PBEsol gives Y3ScGa2Se6 (Cm, #8) (+0.8% biaxial strain in the (100) plane) a density of states within about 0.4 eV of the Fermi level of 0.479 states/eV per atom, an energy relative to the unstrained cell of 0.966 meV/atom and a mean in-plane stress, positive in tension of 0.781 GPa.
r2SCAN+D4 gives C28H30O2S2 (P-1, #2) (at 1.5 GPa) a hole mass (harmonic mean over directions) of 1.763 m_e.
LDA gives Cs2Rb2Cu2PAs (Pm, #6) a hole mass (harmonic mean over directions) of 0.971 m_e.
PBEsol predicts that Fe2AlB2 MAB phase (spins up-up-down) has a mean distance to the nearest neighbour of 1.996 Å.
HSE06 gives Hf3SnS5Te3 (P3m1, #156) a density of states within about 0.4 eV of the Fermi level of 0.162 states/eV per atom.
Measurements on unstrained Fe3Pt (Pm-3m) find a volume of 12.97 Å³/atom (diffraction). MACE-MPA-0 (machine-learned potential) predicts that L12 Fe3Pt (Pm-3m) (-0.5% biaxial strain in the (111) plane) has a volume of 13.0 Å³/atom.
PBEsol predicts that ScGe2 (Cmcm, #63) (-2.4% biaxial strain in the (001) plane) has a volume of 17.2 Å³/atom.
revTPSS gives Rh5Ag3 (Pmm2) a calculated band gap of 0.00 eV.
SevenNet-l3i5 (machine-learned potential) gives MoNiB2 (Pnma, #62) (remark: doubtful: it relaxed to a cell whose proportions differ from the given one's by over 8%) a lowest optical phonon at the zone centre (negative if imaginary) of 77.89 cm⁻¹.
PBEsol predicts that Pb2Sn2MgTe5 (R3m, #160) (remark: doubtful: the gap is so narrow that the bands may be inverted) has an electron effective mass of 0.13 m_e.
mBEEF predicts that ZrPdSi (Pnma) has a calculated band gap of 0.00 eV.
r2SCAN+D4 gives C8H6I4 (P-1, #2) (remark: doubtful) an electron effective mass of 5.66 m_e.